Computed values

Crystal; Symmetry; Case; expt.; Functional; Remark; Result
CsRb₃(SeH)₂I₂; R3̄m, rhombohedral; -; -; r2SCAN+rVV10; -; E_form -1.18 eV atom⁻¹
tungsten(VI) oxide (WO₃); P2₁/c, monoclinic; -; -; DFT-r2SCAN; without LO-TO splitting; highest-frequency Γ mode without LO–TO splitting 1071 1/cm
cesium aluminate (CsAlO₂); Fd3̄m, cubic; -; -; r2SCAN0; -; total (electronic + ionic) dielectric constant 10.8
TiTaO₄; Pc, monoclinic; -; -; r2SCAN+U; -; magnetic energy difference ΔE = E_other − EFM (lowest-energy other order) -2 meV per magnetic atom
LiIn₃AlGeSb₃; Pmn2₁, orthorhombic; -; -; DFT-r2SCAN; -; "mass density 5.23 g/cm³; signed distance to the hull of all other phases (positive above) 36 meV per atom; cohesive energy of the solid 2.90 eV atom⁻¹"
RuAsSe; P2₁/c, monoclinic; -; -; r2SCAN+rVV10 with the gap of HSE06, with independent particles; -; "imaginary part of the film's refractive index at 365 nm 2.13; refractive index n of the film at 365 nm 4.86"
Ca₂LaTaO₆; P1̄, triclinic; -; -; DFT-r2SCAN; -; K0 141 GPa
ErHg2In; Fm-3m; -; -; DFT-r2SCAN; -; "shear modulus 19.4 GPa; elastic modulus 53.3 GPa"
Zr; Fm-3m; -; Zr (Im-3m): volume 23.72 Å³/atom (diffraction); DFT-r2SCAN; -; V/N 23.3 Å³ per atom
HfNb4O8; Cmce; -; -; r2SCANh; -; V/N 12.2 Å³ per atom
ScZr₄Pd₅Pt₁₀; P4/m, tetragonal; -; -; revTPSS; -; E_form -1.01 eV atom⁻¹
Ti₅V₂O₁₃; P1̄, triclinic; temperature: 300; -; r2SCAN+U; -; "four-phonon scattering fraction for heat-carrying modes at room temperature from the Boltzmann transport equation with r2SCAN+U 7.7 %; r2SCAN+U BTE phonon MFP at 50% thermal conductivity accumulation at room temperature 28.2 nm"
ThRhSb; F-43m; temperature: 900, bands: hse06, carriers: holes, doping: 19; -; phonons at Γ and the response to a field (r2SCAN); -; "zero-frequency dielectric constant ε(0) given to AMSET 25.7; effective polar optical phonon energy ħω_po 18 meV"
cubic Laves phase LuCo₂; -; -; -; DFT-PBEsol; -; "PBEsol orientation-averaged coefficient of linear thermal expansion α at room temperature in the full quasiharmonic approximation 11.9 ×10⁻⁶ K⁻¹; absolute ratio of negative- to positive-Grüneisen mode contributions to thermal expansion at room temperature (PBEsol) 0.00 %"
CuZn2Au3Si2Te8; P-4; -; -; DFT-HSE06; -; V/N 28.7 Å³ per atom
CaV₂O₄; P1̄, triclinic; -; -; r2SCAN+U; -; E_form -2.76 eV atom⁻¹
KTlSe; Pmn2₁, orthorhombic; -; -; DD-r2SCANH with spin-orbit coupling; -; smallest vertical gap relative to the band gap Eg, both from DD-r2SCANH 0.55 eV
GaAlF6; P312; -; -; DFT-r2SCAN; -; E_form -3.35 eV atom⁻¹
Hf₃SiN; Cmcm, orthorhombic; -; -; Ziman's formula (on r2SCAN's electron-phonon coupling, with PBEsol's spin-orbit correction); -; r2SCAN phonon-limited temperature coefficient of resistivity α at room temperature with any correction for spin-orbit coupling 0.397 % per K
CdZnNi₂Pt₂O₈; C222₁, orthorhombic; -; -; r2SCAN+U; -; "shear modulus 49 GPa; elastic modulus 134 GPa"
MgGa₂As₂Se₄; R3̄m, rhombohedral; -; -; a learned potential, on a structure that the potential relaxed and DFT didn't; -; "mean atomic volume of the structure optimised with a machine-learned potential and not with DFT 23.49 Å³ per atom; formation energy from a machine-learning potential on its own relaxed structure without DFT relaxation -0.723 eV atom⁻¹; MLIP energy above competing phases (MLIP-relaxed structure, no DFT relaxation) 37 meV per atom"
SrZn2OTe2; R3m; -; -; DFT-r2SCAN; -; V/N 25.1 Å³ per atom
calcium hafnate (CaHfO₃); R3̄, rhombohedral; temperature: 300, mass of: Ca, mass: 112.0; -; Boltzmann equation in r2SCAN, with Ca's mass set to 112; -; "off-diagonal share of the phonon thermal conductivity at room temperature from r2SCAN Boltzmann transport with one atomic species assigned a different mass 2.71 %; four-phonon scattering fraction for heat-carrying modes at room temperature from the Boltzmann transport equation with r2SCAN and an altered atomic mass for one element 4.5 %; mean free path Λ50 at which the normalized cumulative κ_lat reaches 0.5 (r²SCAN BTE, one element's mass modified, T = 300 K) 103.3 nm; a-axis lattice thermal conductivity κ_lat at room temperature with mass substitution on one element (r2SCAN, phonon BTE) 10.60 W m-1 K-1; b-axis lattice thermal conductivity at room temperature (BTE, r2SCAN) with the atomic mass of one element changed 10.60 W m-1 K-1; phonon thermal conductivity in the c direction at room temperature from the BTE with r2SCAN force constants and one element assigned a different mass 8.17 W m-1 K-1"
ZnSb2; P21/c; temperature: 600, bands: hse06, doping: 19; -; Boltzmann transport at a constant relaxation time (r2SCAN's bands fitted to HSE06's, with spin-orbit coupling); -; "thermopower at 600 K for 10¹⁹ cm⁻³ hole doping within the constant scattering time approximation 325 uV/K; hole conductivity effective mass at 600 K and a carrier concentration of 10¹⁹ cm⁻³ 0.30 m₀; complexity factor at 600 K under 10¹⁹ cm⁻³ hole doping 3.0; p-type PF_max (600 K, τ = 10 fs) 16.7 μW/(cm K²); maximum p-type power factor along the best axis at 600 K (τ = 10 fs) 37.1 μW/(cm K²); thermoelectric power factor (PF) anisotropy ratio, best/worst axis, with hole doping optimised for the best axis (T = 600 K) 15.6"
MgNb₂Co₃Sb₃; Imm2, orthorhombic; temperature: 600, bands: hse06, carriers: holes, doping: 19; -; r2SCAN's bands fitted to HSE06's (with spin-orbit coupling); -; HSE06 band gap of the underlying bands, including spin–orbit coupling 1.23 eV
HgTaHS₂; P6̄m2, hexagonal; -; -; r2SCAN+rVV10; -; K0 48 GPa
ScZrCN; P4/mmm; -; -; DFT-r2SCAN; -; "mass density 5.48 g/cm³; cohesive energy of the solid 7.07 eV atom⁻¹; density of states at the Fermi level 0.062 per eV per atom"
Mg₂Zn₇V₆O₂₄; I4̄, tetragonal; temperature: 300; -; Boltzmann equation in PET-MAD, on a structure that the potential relaxed and DFT didn't; -; "relative weight of the Wigner coherence term in κ_lat at room temperature (BTE with an ML interatomic potential) 45.16 %; relative weight of the four-phonon channel in the scattering of phonons that carry heat, from MLIP-based Boltzmann transport at room temperature 9.7 %; cutoff MFP giving half of the total lattice thermal conductivity at room temperature by the BTE with a machine-learned force field 17.0 nm; κ_lat (a axis, 300 K, MLIP-BTE) 1.77 W m-1 K-1; b-axis lattice thermal conductivity at room temperature (machine-learned interatomic potential, phonon BTE) 1.77 W m-1 K-1; c-axis lattice thermal conductivity at room temperature from the Boltzmann transport equation with a machine-learned potential 1.16 W m-1 K-1"
beryllium selenate (BeSeO₄); P3₁21, trigonal; -; -; r2SCAN+rVV10; -; maximum directional lattice thermal conductivity at room temperature from the Boltzmann transport equation with r2SCAN 9.70 W m-1 K-1
Pr2CuSn4; Pnma; wavelength: 633, thickness: 10; -; PBEsol, for the best-conducting or the mean polarisation; -; lowest plasmon energy for the most conductive or the average polarisation 13.19 eV
Sc₂SnS₅; C2/m, monoclinic; temperature: 300; -; Boltzmann equation in PET-MAD, on a structure that the potential relaxed and DFT didn't; -; "relative weight of the Wigner coherence term in κ_lat at room temperature (BTE with an ML interatomic potential) 18.65 %; relative weight of the four-phonon channel in the scattering of phonons that carry heat, from MLIP-based Boltzmann transport at room temperature 9.8 %; cutoff MFP giving half of the total lattice thermal conductivity at room temperature by the BTE with a machine-learned force field 9.8 nm; κ_lat (a axis, 300 K, MLIP-BTE) 2.24 W m-1 K-1; b-axis lattice thermal conductivity at room temperature (machine-learned interatomic potential, phonon BTE) 1.11 W m-1 K-1; c-axis lattice thermal conductivity at room temperature from the Boltzmann transport equation with a machine-learned potential 1.18 W m-1 K-1"
Li2InPO2N2; Pmn21; -; -; DFT-HSE06; -; "theoretical minimum direct energy gap 3.76 eV; mass density 4.14 g/cm³; signed distance to the hull of all other phases (positive above) 162 meV per atom"